When rhombohedral chromic chloride in No. 148 is calculated with rev-vdW-DF2, the computed width of the largest electronic gap close to E_F is 1.601 eV and the computed gap between the highest occupied and lowest unoccupied levels is 1.601 eV. Experimentally, it has an optical gap of 1.76 eV (single crystal, low-temperature absorbance).

We ran GGA-PBEsol on a (1 0 0)-oriented surface of NiNbSi2 in No. 129 (thickness t = 5.3 Å) and found that its net spin moment is 0.00 Bohr magnetons per atom.